Within DFT (PBEsol), Pb4S3Te (space group Cm) is found to have an average electron effective mass of 0.45 mₑ.

Within PET-OMat-S (machine-learned potential), trigonal InBNSb (space group No. 156) is found to have an elastic modulus C44 of 23.81 GPa, a νH of 0.286, an aggregate compressional wave velocity VP of 4.697 km s⁻¹, a transverse sound velocity vt of the polycrystalline aggregate of 2.572 km s⁻¹ and an elastic-constant Debye temperature TD of 326.9 K.

NiAs-type CrTe was studied in vdW-DF-C09, where its minimum optical phonon frequency ω_min at the Γ point (imaginary modes negative) equals 118.3 1/cm.

rhombohedral ordered InP₀.₆As₀.₄ (space group No. 160) (+0.5% [0001] uniaxial strain) was studied in DFT (PBEsol), where its volume per atom equals 26.6 A^3/atom.

Within HSE06@PBE, monoclinic ordered Cd₀.₅Zn₀.₅ClBr (space group No. 8) (+3% equibiaxial strain in (100)) is found to have a calculated lowest direct bandgap of 4.177 eV.

Measurements on Ge (diamond, Fd-3m) find a bulk modulus of 75 GPa (single crystal, adiabatic). Within DFT (PBE), hexagonal-diamond Ge (space group P63/mmc) is found to have a bulk modulus of 60 GPa.

A freestanding sheet of TiSnTaS₆ (ε_biax = +3.6% in plane) was studied in DFT (PBEsol) (remark: doubtful), where its work function φ equals 5.91 eV.

Within PBEsol+D3, CuAu-type CuInSe₂ is found to have a minimum optical phonon frequency ω_min at the Γ point (imaginary modes negative) of 45.58 1/cm.

Within DFT (PBEsol), LaAl2Ge2 (space group P-3m1) (-0.75% biaxial strain in the (0001) plane) is found to have an out-of-plane strain normal to (0001) of 0.669 %.

Within CHGNet 0.3.0 (machine-learned potential), orthorhombic Cr₂GeO₄F₂ (space group No. 62) (remark: not the ground state) is found to have a volume per atom of 11.7 A^3/atom.

When unstrained Ta2O5 (Pmmm) is measured, the volume is 12.73 Å³/atom (diffraction). Within PET-MAD-S 1.6 (machine-learned potential), B-Ta2O5 (space group C2/c) (+2.25% biaxial strain in the (010) plane) is found to have a volume per atom of 12.3 A^3/atom.

Within PBEsol+D3(BJ), MoSi2-type Au2Al (space group I4/mmm) is found to have an average DOS within approximately ±0.2 eV of the Fermi level of 0.228 states/eV per atom and a mean Fermi velocity ⟨vF⟩ of 11.72 10⁵ m/s.

cubic Mo₂Ru (space group No. 225) (in the Mo₂Co lattice) was studied in DFT-LDA, where its average DOS within approximately ±0.2 eV of the Fermi level equals 0.972 states/eV per atom and its mean Fermi velocity ⟨vF⟩ equals 4.918 10⁵ m/s.

PtCoSi (space group F-43m) was studied in r2SCAN meta-GGA, where its volume per atom equals 13.6 A^3/atom.

P-AuBr (+1.2% equibiaxial strain in (001)) was studied in DFT-LDA, where its average electron effective mass equals 0.78 mₑ.

A freestanding sheet of PdTaNbSe₆ was studied in DFT-LDA, where its cell length a equals 3.308 angstrom, its unit cell dimension b equals 18.53 angstrom, its average nearest-neighbour interatomic distance equals 2.502 angstrom, its thickness d from the bottommost to the topmost atom equals 3.912 angstrom, its minimum distance from Pd to its nearest neighbors equals 2.428 angstrom and its distance from palladium to the furthest atom in its first coordination sphere equals 2.436 angstrom.

tetragonal KNi₄Ga₂ (space group No. 140) was studied in DFT (PBE), where its net magnetic moment μ equals 0.00 μB per atom.

Within PBE+D3(BJ), trigonal TiS₂ (space group No. 164) (-3% equibiaxial strain in (0001)) (remark: without LO-TO splitting) is found to have a highest Γ-point phonon frequency of 406 1/cm.

BaMnS3 (space group P63/mmc) (spins alternating (0001) planes) was studied in DFT (PBE), where its largest atomic spin magnetic moment equals 2.723 μB and its ΔE vs. FM start equals -65.56 meV per Mn atom.

orthorhombic ordered AlAs₀.₇₅Sb₀.₂₅ (space group No. 25) (-2.4% equibiaxial strain in (100)) was studied in GW (G₀W₀@PBE), where its calculated energy band gap equals 1.44 eV.

In experiments on Fe (Im-3m), the shear modulus is 82 GPa (polycrystal, electrolytic), the Young's modulus is 211.4 GPa (293 K, soft), the C11 is 237 GPa (α, single crystal), the C12 is 141 GPa (α, single crystal) and the C44 is 116 GPa (α (ferrite), single crystal). Within MEAM (force field), bcc Fe (space group No. 229) is found to have a shear modulus (VRH average) of 86.81 GPa, a Young's modulus E in the Hill approximation of 223.2 GPa, an elastic modulus C11 of 243.2 GPa, an elastic modulus C12 of 138.6 GPa and an elastic modulus C44 of 121.9 GPa.

Within MACE-MPA-0 (machine-learned potential), rhombohedral TiHfCN (space group No. 160) is found to have a volume per atom of 11.0 A^3/atom.

Within MACE-MPA-0 (machine-learned potential), orthorhombic ordered Sn₁.₅Ge₂.₅C (space group No. 44) (+3% equibiaxial strain in (001)) is found to have a volume per atom of 21.8 A^3/atom.

Within DFT (PBE), monoclinic ordered In₀.₂₅Ga₀.₂₅Al₀.₅P (space group No. 6) is found to have a ΔHf of -0.46 eV per atom.